We ran r2SCAN on BaAc4NiS4(001) (Pmmn) (non-spin-polarized) and found that its surface energy is 0.3 J m⁻².
We ran r2SCAN on tungstic oxide (Ima2) and found that its E_f is -2.3 eV/atom. In the lab, WO3 (P21/c) shows a formation enthalpy of -842.9 kJ/mol.
We ran HSE06 on Ba3SiTe5 (Pna21) and found that its calculated E_gap is 2.0 eV.
When LaHfNbO6 (Pna21) is calculated with HSE06, the total magnetic moment per atom is 0.0 Bohr magnetons per atom.
We ran r2SCAN on La12YAl3N6 (P4/mmm) and found that its E_f is -1.0 eV/atom.
We ran r2SCAN on BaIrZn3 (Imma) and found that its E_f is -0.4 eV/atom.
When KAlP2(100) (C2221) is calculated with r2SCAN, the valence band maximum below the vacuum level is 2.0 eV.
When PdTi7Si16O48 (P2) is calculated with r2SCANh, the calculated E_gap is 3.2 eV.
We ran HSE06 on MgIn2Te4 (I-4) and found that its hole Fermi surface complexity factor (HSE06) is 1.1, its m_h* in the lightest direction (HSE06) is 0.64 m_0, its HSE06 hole effective mass along the heaviest direction is 0.65 m_0, its HSE06 minimum direct VB1–VB2 splitting near the VBM is 0.03 eV, its assured hole Fermi surface complexity factor (HSE06) is 1.1 and its assured hole DOS mass m_dh calculated with the HSE06 hybrid functional is 0.67 m_0.
We ran r2SCAN on Tl3Sc5O12 (Pm) and found that its total magnetic moment per atom is 0.0 Bohr magnetons per atom.
We ran r2SCAN+U on Lu2Ni2O7 (Imma) and found that its total magnetic moment per atom is 0.0 Bohr magnetons per atom.
When Cd2ZnBeTe4 (I-4) is calculated with PBEsol, the mass per unit volume is 5.79 g/cm3 and the decomposition energy ΔE_d (compound minus competing phases) is 12 meV per atom.
We ran r2SCAN on Ti4NiBi2(110) (I4/mcm) and found that its electron work function is 4.7 eV.
We ran r2SCAN on LaPd3O4 (Pm-3n) and found that its E_f is -1.5 eV/atom.
When MgAu2SnO4 (P2/m) is calculated with HSE06, the calculated smallest valence-to-conduction band separation at the same k-point is 1.34 eV, the calculated fundamental gap including spin–orbit effects is 1.18 eV, the mass per unit volume is 9.29 g/cm3 and the decomposition energy ΔE_d (compound minus competing phases) is 35 meV per atom.
We ran r2SCAN on PrPdSb(10-12) (P63/mmc) and found that its electron work function is 3.4 eV.